Task: estimate the r²SCAN result for a dilute solid solution of phosphorus in trigonal strontium digermanide.
Answer: heat of solution of P 0.08 eV, heat of solution of P at saturation 1.24 eV, change of volume by one atom of P -1.6 Å³ and excess of the heat at saturation over that from the element 1.15 eV

Q: What does r²SCAN give for tetragonal Be2SiC2 [P-4m2, #115]?
A: The energy of formation is -0.26 eV per atom.

Task: estimate the r2SCAN+rVV10 result for Zr2Ta2SnC3Sb [P3m1].
Answer: energy of formation -0.66 eV per atom

Q: What does r2SCANh give for triclinic CuMg23Cd7InO32 [P1, #1]?
A: The net moment is 0.00 μB per atom.

Task: estimate the r²SCAN result for the (118) surface of LaIr2Si [I41/amd].
Answer: surface energy 1.62 J/m²

Q: What does HSE give for TiVO3 [R3c]?
A: The calculated band gap is 1.34 eV.

Task: estimate the r²SCAN result for cubic MoBe2 [Fd-3m, #227].
Answer: shear modulus 171 GPa and Young's modulus 403 GPa

Q: What does r²SCAN give for trigonal Hf4Ta2TlPbB8 [P3m1, #156]?
A: The density is 12.52 g/cm³, the energy above competing phases is 111 meV/atom, the cohesive energy is 6.73 eV/atom and the states at Fermi level is 0.25 per eV per atom.

As measured, SnNbS2 (P63/mmc) has a volume of 20.78 Å³/atom (diffraction).
Task: estimate the r2SCAN+rVV10 result for rhombohedral SnNbS2 [R-3m, #166].
Answer: volume 20.9 Å³ per atom

Task: estimate the r²SCAN result for L10 CoPt (100) [P4/mmm, #123].
Answer: work function 4.67 eV

Q: What does r²SCAN give for rhombohedral ScTi3C3N [R3m, #160]?
A: The volume is 10.5 Å³ per atom.

Q: What does r²SCAN give for trigonal Li2CaO2 [P-3m1, #164]?
A: The energy of formation is -2.45 eV per atom.

Q: What does r2SCAN+rVV10 give for monoclinic Mg3Te2Se [Cc, #9]?
A: The net moment is 0.00 μB per atom.

Q: What does revTPSS give for V2GeSiAs2 [P-4m2]?
A: The volume is 14.4 Å³ per atom.

Q: What does derived from the filling of voids (a learned potential's choice of filling) give for trigonal K2V(PO4)2 [P-3, #147] (element: Li)?
A: The capacity on filling it with Li is 82 mAh/g.

Task: estimate the r2SCAN+rVV10 result for cubic Ca3MgS4 (100) [Pm-3m, #221].
Answer: surface energy 0.56 J/m²

Task: estimate the RPBE result for orthorhombic LaNiAl (101) [Pnma, #62] (remark: on (101), next to La and Ni).
Answer: barrier to splitting gaseous N2 in RPBE 0.09 eV, barrier to splitting adsorbed N2 in RPBE 0.82 eV, transition-state energy for splitting N2 in RPBE 0.09 eV and energy of N2's fragments side by side in RPBE -0.82 eV

Task: estimate the DD-r2SCANH with spin-orbit coupling result for monoclinic LiCu5P2S8 [Pm, #6].
Answer: calculated band gap 2.34 eV

Task: estimate the r²SCAN result for orthorhombic Nb6O (103) [Fddd, #70].
Answer: work function 4.44 eV

Task: estimate the r²SCAN result for orthorhombic Zr3FeN [Cmcm, #63].
Answer: energy of the cheapest swap of two unlike atoms 3.05 eV

Task: estimate the r²SCAN result for trigonal Y6AlGe2S14 [P3, #143].
Answer: shear modulus 31 GPa and Young's modulus 81 GPa

Q: What does r2SCAN with the RPA's correction give for a neutral vacancy on the Pd sublattice in B2 CaPd?
A: The energy of a vacancy of Pd with the RPA's correction is 1.25 eV.

Q: What does HSE give for rhombohedral Mg3VS4 [R-3m, #166]?
A: The calculated band gap is 2.45 eV.

Task: estimate the r2SCAN+D4 result for monoclinic FrLiAl4Sb2Te4 [C2, #5].
Answer: energy of formation -0.66 eV per atom

Task: estimate the r²SCAN result for La2NdCuAl2O9 [P-3c1] (remark: 4f moments left out).
Answer: net moment 0.00 μB per atom

Q: What does r2SCAN+U give for tetragonal LiMnFeO4 [P4122, #91]?
A: The net moment is 0.29 μB per atom.

Task: estimate the HSE result for rhombohedral AgAu3Sc4O8 [R-3m, #166].
Answer: calculated band gap with spin-orbit coupling 2.77 eV, density 7.56 g/cm³ and energy above competing phases 4 meV/atom

Q: What does r²SCAN give for monoclinic Pt3Si [C2/m, #12]?
A: The mean surface energy of the equilibrium shape is 1.59 J/m², the share of the equilibrium shape on its main form of face is 31 %, the flatness of the equilibrium shape is 1.01, the elongation of the equilibrium shape is 1.03, the sphericity of the equilibrium shape is 0.94 and the formation energy of a 5 nm particle is -0.343 eV per atom.

Task: estimate the GGA-PBEsol result for tetragonal ReRuAlSi2 [I4mm, #107].
Answer: energy of formation -0.62 eV per atom

Q: What does HSE give for NaAc3CdO6 [R3m]?
A: The calculated band gap is 2.69 eV.

Task: estimate the r2SCAN+rVV10 result for the (001) surface of EuICl [Pmmn].
Answer: surface energy 0.08 J/m²

Q: What does r2SCAN+rVV10 give for tetragonal Ta5S [P4/nmm, #129]?
A: The density is 14.87 g/cm³, the energy above competing phases is 28 meV/atom, the cohesive energy is 7.82 eV/atom and the states at Fermi level is 0.69 per eV per atom.